First-principles data

Crystal; Symmetry; Case; Method; Remark; Result; lab value
CuIn4MnSe8; R3m, rhombohedral; -; PBEsol; -; cell volume per atom 24 Å^3/atom; -
TiAg8; I4/mmm, tetragonal; -; vdW-DF-cx; -; net magnetization 0.2 μ_B/atom; -
La3Sc2In2N7; I4/mmm, tetragonal; -; PET-OMat-S (machine-learned potential); -; lowest Γ-point phonon frequency excluding acoustic modes (imaginary reported as negative) -163.4 cm-1; -
Mn2FeCo4Ni5; Pmm2, orthorhombic; under biaxial strain of -1.5% in the (001) plane; PBEsol; -; "longest Ni–X distance (X = first-shell neighbor) 2.492 angstrom; strain perpendicular to the (001) plane 1.672 %"; -
Hf2Si5C7; R3m, rhombohedral; -; PBEsol; -; E_f -0.1 eV per atom; -
BaSrIn4O8; P-31m; -; SG4; without LO-TO splitting; highest Γ-point phonon frequency 768 cm-1; -
Al2Se3S2; Cm, monoclinic; in the In2Se3S2 lattice; r²SCAN+D3(BJ); -; "mean distance to the closest neighbouring atom 2.380 angstrom; mean distance between the aluminum site and the 4 closest atoms 2.376 angstrom"; -
Cd2Zn2Hg2S3Se3; P1, triclinic; ordered P1 structure with 56% unlike-atom pairs; PBEsol; -; E_f -0.5 eV per atom; -
CdHg3S4; I-42m; -; HSE06; -; cell volume per atom 26 Å^3/atom; -
Rb2Sc2Bi2S; I4/mmm, tetragonal; -; PET-MAD-S 1.6 (machine-learned potential); -; E_f -1.1 eV per atom; -
MgHg2ZnTe4; Pmm2, orthorhombic; -; r²SCAN; -; E_f -0.5 eV per atom; -
WNi5PtCu5; Cm, monoclinic; under 10 GPa; r²SCAN; -; "unit-cell parameter a 10.88 angstrom; unit cell dimension b 3.612 angstrom; unit-cell parameter c 6.870 angstrom; mass per unit volume 12.19 g cm⁻³; mean distance to the closest neighbouring atom 2.448 angstrom; shortest Pt–neighbor distance in the first coordination shell 2.521 angstrom"; -
SnPtS4; P-4m2, tetragonal; -; GW (G0W0 from PBEsol); -; theoretical minimum direct band gap 2.281 eV; -
MgHgZn3S5; Imm2; -; PBEsol; -; conduction-band effective mass 0.16 m_e; -
ZrNbTi2Si4; Pmmm, orthorhombic; -; PET-OMat-S (machine-learned potential); without LO-TO splitting; highest Γ-point phonon frequency 384 cm-1; -
CdHgS2; P21; -; HSE06; -; cell volume per atom 26 Å^3/atom; -
Ni7Cu2; P-31m, trigonal; under 12 GPa; LDA (VWN); -; "DOS near E_F (about ±0.2 eV) 1.487 states/eV per atom; spin polarisation near the Fermi level -68.62 %; largest single-site spin moment (m_max) 0.506 μB"; -
carbon disulfide; P4_2/mnm, tetragonal; -; r²SCAN+D3(BJ); doubtful; hole effective mass (harmonic mean over directions) 0.956 m_e; -
iron disilicide; Cmce, orthorhombic; -; LDA; -; cell volume per atom 12 Å^3/atom; volume = 12.54 Å³/atom (diffraction)
LaB4C4; P-6m2, hexagonal; under biaxial strain of +2.4% in the (0001) plane; r²SCAN; -; cell volume per atom 14 Å^3/atom; -
Ag3CrH6; C2/m, monoclinic; -; HSE06; -; E_f 0.2 eV per atom; -
BaTiV2O8; P-3m1, trigonal; -; WC; -; lowest Γ-point phonon frequency excluding acoustic modes (imaginary reported as negative) -54.27 cm-1; -
LaRuMnSi2; F222, orthorhombic; -; MACE-MPA-0 (machine-learned potential); -; cell volume per atom 18 Å^3/atom; -
Sn2NbPbO6; P4mm; -; LDA; -; DOS near E_F (about ±0.2 eV) 0.151 states/eV per atom; -
Y3Sc3Al2N8; R3m; -0.75% uniaxial strain along [1-100]; HISS; -; "theoretical minimum direct band gap 2.390 eV; E_strained − E_unstrained 0.618 meV/atom; uniaxial stress (tension positive) -2.294 GPa"; -
TiSn3S7Se; R3m, rhombohedral; -; MVS; doubtful; hole effective mass (harmonic mean over directions) 0.996 m_e; -
Sc5SeO4; R-3m; -; MACE-MPA-0 (machine-learned potential); -; bulk modulus K 169 GPa; -
BaAl2SnO6; P4/mmm; -; AM05; -; E_f -2.4 eV per atom; -
Sr2PtAl; R3m, rhombohedral; under biaxial strain of +1.2% in the (0001) plane; mBEEF; -; theoretical E_gap 0.0 eV; -
NaGeBiTe3; P3m1, trigonal; +1% [0001] uniaxial strain; DD-r²SCANH; -; theoretical E_gap 1.4 eV; -
mixed-valence perovskite CsAuBr3; -; under biaxial strain of -2.4% in the (001) plane; PBEsol; -; conduction-band effective mass 0.11 m_e; -
Ni2MnTaO6; R3, rhombohedral; -; PBEsol; -; cell volume per atom 10 Å^3/atom; -